Computed values

Compound; Symmetry; Case; Theory; Remark; Work function Φ [eV]; measured
Cu2Sb-type MnAlGe(100) surface; P4/nmm; 5.8 Å thick film; GGA-PBEsol; -; 4.6; -
Mo2GeSi3; Amm2; (010) surface, 6.8 Å film; r²SCAN; -; 4.2; -
RhCo(11-20) surface; P-6m2; 6.6 Å thick film; GGA-PBE; -; 4.4; -
MoS2; -; Bi substituting for Mo in a sheet, 1/12 substitution; DFT-LDA; -; 5.9; -
InGaSSe; -; Pb substituting for In in a sheet, 1 in 9; BLYP+D3; doubtful; 4.7; -
Ni2GeSi; Pmn21; (100) surface, 8.4 Å film; GGA-PBEsol; -; 4.8; -
CaPd2Si2(100) surface; I4/mmm; 4.2 Å thick film; DFT-LDA; -; 4.1; -
BaCu(10-10) surface; P63/mmc; 3.9 Å thick film; DFT-LDA; -; 1.7; BaCu (P63/mmc): work function = 2.5 eV
TlGaSeTe; R3m; sheet, 1 layer; DFT-LDA; -; 4.8; -
PtNiSi2; Pmc21; (010) surface, 11.7 Å film; GGA-PBEsol; -; 4.6; -
InAlNSb(11-20) surface; P3m1; 5.8 Å thick film; GGA-PBE; -; 4.7; -
BN; -; Zn substituting for B in a sheet, under +1.6% of biaxial strain in its plane, 1 in 16; GGA-PBEsol; doubtful; 5.7; -
orthorhombic NiGe(001) surface; -; 8.6 Å thick film; BLYP; -; 4.0; -
IrRhPd2(010) surface; C2/m; 6.8 Å thick film; DFT-LDA; -; 4.9; -
Mn2SiGe; P21; (100) surface, 13.8 Å film; DFT-LDA; -; 4.6; -
NiAgCu2(100) surface; I-4m2; 5.5 Å thick film; r²SCAN; -; 4.6; -
CrB(001) surface; Cmcm; 4.3 Å thick film; DFT-LDA; -; 4.8; CrB (Cmcm): work function = 3.03 eV (298 K)
MnNiAl2; P4/mmm; (110) surface, 9.9 Å film; r²SCAN; -; 4.6; -
CsTaTe3(10-10) surface; P63/mmc; 13.8 Å thick film; GGA-PBEsol; -; 3.7; -
β-Sn3N4(10-10) surface; P63/m; 7.6 Å thick film; PBEsol+D3(BJ); -; 5.9; -
2H-NbS2; P63/mmc; sheet, 2 layers; DFT-LDA; -; 6.3; -
CoNiSi2(100) surface; P21; 13.2 Å thick film; GGA-PBEsol; -; 5.0; -
Zr5CN4; I4/mmm; (110) surface, 4.6 Å film; DFT-LDA; -; 2.9; -
NiSi2(110) surface; Fm-3m; 9.6 Å thick film; GGA-PBE; -; 4.8; NiSi2 (Fm-3m): work function = 5.03 eV
CoNi3B2(110) surface; Fmm2; 7.2 Å thick film; GGA-PBEsol; -; 5.0; -
Cu; -; (001) film, about 11 Å thick, with Au for the outermost Cu; rSCAN; -; 5.1; -
ordered In0.5Ga0.5(110) surface; Pm-3m; 10.0 Å thick film; GGA-PBEsol; -; 3.9; -
MnP-type IrSi; Pnma; (001) surface, 6.3 Å film; GGA-PBE; -; 4.9; IrSi (Pnma): work function = 5.08 eV (photoemission in UHV)
PdAs2; -; (001) film, t ≈ 9 Å, outermost As atoms replaced with P; r²SCAN; -; 4.8; -
TiS2; -; neutral Ti vacancy in a sheet, 48-atom cell; GGA-PBE; -; 6.3; -
Ni2Cu3; R-3m; (10-11) surface, 6.4 Å film; GGA-PBE; -; 4.7; -
CoPtNi; -; (001) film, t_film ≈ 13 Å, surface ∥ parent {0001}_hex; GGA-PBEsol; -; 5.0; -